{"formula": "TaPd₆Sb", "sg": "P4/mmm", "xc": "PBEsol", "remark": "without LO-TO splitting", "highest Γ-point phonon frequency [cm⁻¹]": 207}
{"formula": "Rh₂MnAl", "sg": "P4/mmm", "xc": "PBEsol", "remark": "without LO-TO splitting", "highest Γ-point phonon frequency [cm⁻¹]": 318}
{"formula": "ScTiN₂", "sg": "R3̄m", "xc": "r2SCAN", "remark": "without LO-TO splitting", "highest Γ-point phonon frequency [cm⁻¹]": 637}
{"formula": "HfThCl₈", "sg": "I4̄m2", "xc": "PBEsol", "remark": "without LO-TO splitting", "highest Γ-point phonon frequency [cm⁻¹]": 345}
{"formula": "BeCuAlSe₃", "sg": "Cm", "xc": "PET-OMAD-S (machine-learned potential)", "remark": "without LO-TO splitting", "highest Γ-point phonon frequency [cm⁻¹]": 514}
{"formula": "stannite-type Cu₂HgSnS₄", "case": "+2% uniaxial strain along [110]", "xc": "N12", "remark": "without LO-TO splitting", "highest Γ-point phonon frequency [cm⁻¹]": 342}
{"formula": "In₆P₃AsSb₂", "sg": "P3m1", "case": "-1% uniaxial strain along [1-100]", "xc": "r2SCAN", "remark": "without LO-TO splitting", "highest Γ-point phonon frequency [cm⁻¹]": 319}
{"formula": "Sc₂Ni₂Si", "sg": "Immm", "xc": "PBEsol", "remark": "without LO-TO splitting", "highest Γ-point phonon frequency [cm⁻¹]": 391}
{"formula": "HfAuMg₂", "sg": "F4̄3m", "xc": "r2SCAN", "remark": "without LO-TO splitting", "highest Γ-point phonon frequency [cm⁻¹]": 292}
{"formula": "AlB2-type zirconium diboride", "xc": "r2SCAN", "remark": "without LO-TO splitting", "highest Γ-point phonon frequency [cm⁻¹]": 769}
{"formula": "copper indium oxide", "sg": "R3̄m", "case": "on the lattice of CuTlO2", "expt.": "unstrained CuInO2 (3-layer polytype, R-3m): highest zone-centre phonon 678 cm⁻¹ (powder, Raman)", "xc": "PBEsol", "remark": "without LO-TO splitting", "highest Γ-point phonon frequency [cm⁻¹]": 564}
{"formula": "LaScRhSi₂", "sg": "I4̄m2", "xc": "PBEsol", "remark": "without LO-TO splitting", "highest Γ-point phonon frequency [cm⁻¹]": 386}
{"formula": "YAgO", "sg": "P4/nmm", "xc": "PBEsol", "remark": "without LO-TO splitting", "highest Γ-point phonon frequency [cm⁻¹]": 544}
{"formula": "C54 TiGe2", "sg": "Fddd", "case": "+2% biaxial strain in the (100) plane", "xc": "PBEsol", "remark": "without LO-TO splitting", "highest Γ-point phonon frequency [cm⁻¹]": 287}
{"formula": "Mg₃Ga₃Si₂TaO₁₄", "sg": "P321", "xc": "r2SCAN+D3(BJ)", "remark": "without LO-TO splitting", "highest Γ-point phonon frequency [cm⁻¹]": 1024}
{"formula": "Hg₃Te₂I₂", "sg": "I2₁3", "xc": "PBEsol", "remark": "without LO-TO splitting", "highest Γ-point phonon frequency [cm⁻¹]": 173}
{"formula": "ordered NaGa₀.₅Al₀.₅O₂", "sg": "I4̄", "xc": "PBEsol", "remark": "without LO-TO splitting", "highest Γ-point phonon frequency [cm⁻¹]": 748}
{"formula": "SrS2", "sg": "I4/mcm", "case": "at 3 GPa", "expt.": "SrS2 (C2/c): highest zone-centre phonon 474 cm⁻¹ (nanostructure, Raman)", "xc": "PBEsol", "remark": "without LO-TO splitting", "highest Γ-point phonon frequency [cm⁻¹]": 490}
{"formula": "V₄Cr", "sg": "R3̄m", "case": "at 12 GPa", "xc": "PBEsol", "remark": "without LO-TO splitting", "highest Γ-point phonon frequency [cm⁻¹]": 307}
{"formula": "graphite (carbon)", "sg": "P6₃/mmc", "case": "+1% uniaxial strain along [1-100]", "expt.": "unstrained C (P63/mmc): highest zone-centre phonon 1338 cm⁻¹ (polycrystal, UV Raman)", "xc": "GFN1-xTB (tight binding)", "remark": "without LO-TO splitting", "highest Γ-point phonon frequency [cm⁻¹]": 1499}
{"formula": "Ti3Cu4", "sg": "I4/mmm", "case": "+1% uniaxial strain along [001]", "xc": "PBEsol", "remark": "without LO-TO splitting", "highest Γ-point phonon frequency [cm⁻¹]": 319}
{"formula": "ZrTaSi₂", "sg": "P2₁/m", "xc": "PET-OMat-S (machine-learned potential)", "remark": "without LO-TO splitting", "highest Γ-point phonon frequency [cm⁻¹]": 413}
{"formula": "akimotoite (MgSiO3)", "sg": "R-3", "expt.": "highest zone-centre phonon 802 cm⁻¹ (powder, 293 K, Raman spectroscopy)", "xc": "r2SCAN+D3(BJ)", "remark": "without LO-TO splitting", "highest Γ-point phonon frequency [cm⁻¹]": 810}
{"formula": "Ba₂LaTaO₆", "sg": "R3̄", "case": "-3% biaxial strain in the (0001) plane", "xc": "r2SCAN+D3(BJ)-ATM", "remark": "without LO-TO splitting", "highest Γ-point phonon frequency [cm⁻¹]": 822}
{"formula": "Zr3PtSe8", "sg": "P-3m1", "case": "at 3 GPa", "xc": "rVV10", "remark": "without LO-TO splitting", "highest Γ-point phonon frequency [cm⁻¹]": 258}
{"formula": "SnPbSeTe", "sg": "Pmn2₁", "xc": "optB88-vdW", "remark": "without LO-TO splitting", "highest Γ-point phonon frequency [cm⁻¹]": 163}
{"formula": "La₄N₂Te₃", "sg": "C2/c", "xc": "PET-OMAD-S (machine-learned potential)", "remark": "without LO-TO splitting", "highest Γ-point phonon frequency [cm⁻¹]": 447}
{"formula": "Cs2Li4BiSb", "sg": "Pmm2", "xc": "MACE-MPA-0 (machine-learned potential)", "remark": "without LO-TO splitting", "highest Γ-point phonon frequency [cm⁻¹]": 373}
{"formula": "calcium sulfate", "sg": "I4₁/amd", "expt.": "CaSO4 (Cmcm): highest zone-centre phonon 1160 cm⁻¹ (Raman)", "xc": "PBEsol", "remark": "without LO-TO splitting", "highest Γ-point phonon frequency [cm⁻¹]": 1103}
{"formula": "LaTeO3F", "sg": "P-1", "case": "+1% uniaxial strain along [100], other dimensions held", "xc": "r2SCAN", "remark": "without LO-TO splitting", "highest Γ-point phonon frequency [cm⁻¹]": 790}
{"formula": "Ti₃S₃Se₂Te", "sg": "R3", "case": "at 1.5 GPa", "xc": "r2SCAN+D3(BJ)", "remark": "without LO-TO splitting", "highest Γ-point phonon frequency [cm⁻¹]": 369}
{"formula": "SrZnO2", "sg": "R-3m", "case": "+2% biaxial strain in the (10-10) plane, other dimensions held", "xc": "PBEsol", "remark": "without LO-TO splitting", "highest Γ-point phonon frequency [cm⁻¹]": 727}